Computed values

[HSE06] In3Al2N2As3 [#160]: calculated Eg = 0.0 eV
[r2SCAN+rVV10] LaBi [Pm-3m]: DOS near EF (about ±0.2 eV) = 0.647 states/eV per atom, Fermi velocity averaged over the Fermi surface = 3.570 10⁵ m/s
[PET-MAD-S 1.6 (machine-learned potential)] LaAg2Ga2 [#139]: lowest optical phonon frequency at Γ (imaginary shown as negative) = 68.30 cm-1
[r2SCAN] RuFeIr6 [#123]: DOS near EF (about ±0.4 eV) = 0.855 states/eV per atom, largest atomic spin magnetic moment = 3.202 μB
[r2SCAN] Ta7Zn6 [#166]: ρ = 13.40 g/cm^3, average nearest-neighbor distance ⟨dNN⟩ = 2.625 angstrom, a = 5.051 angstrom, unit-cell parameter c = 27.91 angstrom, mean distance d_avg of the 12 nearest atoms from the Zn site = 2.768 angstrom
[GW (G0W0 from PBEsol)] CaZnOTe [#186], on the lattice of SrZnOTe: calculated Eg = 2.6 eV
[RPA@r2SCAN] HfGa2 [#63]: ΔHf = -0.4 eV/atom
[r2SCAN+D3(BJ)] SnSSe [#186], +3% biaxial strain in the (0001) plane: a = 3.854 angstrom, unit-cell parameter c = 11.94 angstrom, ρ = 4.968 g/cm^3, average nearest-neighbor distance ⟨dNN⟩ = 2.660 angstrom, shortest S nearest-neighbour distance = 2.634 angstrom, maximum first-shell bond length around sulfur = 2.634 angstrom
[PBEsol] InGa3SbAs3 [P1]: ΔHf = -0.2 eV/atom
[r2SCAN] ordered Mg0.5Zn1.5PbTe3 [#25]: electron effective mass m* = 0.32 mₑ
[r2SCAN] Pt7Pb [#225]: DOS near EF (about ±0.2 eV) = 1.111 states/eV per atom, Voigt–Reuss–Hill shear modulus = 43.47 GPa, Young's modulus (Voigt–Reuss–Hill average) = 122.7 GPa, single-crystal elastic constant C11 = 279.8 GPa, single-crystal elastic constant C12 = 205.1 GPa, single-crystal elastic constant C44 = 48.10 GPa
[r2SCAN] Sn3Ge2Si7 [#156]: a = 4.077 angstrom, unit-cell parameter c = 20.00 angstrom, ρ = 4.025 g/cm^3, average nearest-neighbor distance ⟨dNN⟩ = 2.433 angstrom
[OFR2] TiNi4Au [#216]: calculated Eg = 0.0 eV
[BEEF-vdW] Ni5Cu2 [#71]: net magnetic moment μ = 0.3 μB per atom
[RS-DDH] ordered AgTa0.5Nb0.5O3 [#146]: calculated lowest direct bandgap = 3.584 eV
[SCAN] Pt [#229]: volume per atom = 15 Å3/atom [experiment: Pt (Fm-3m): volume 15.08 Å³/atom (diffraction)]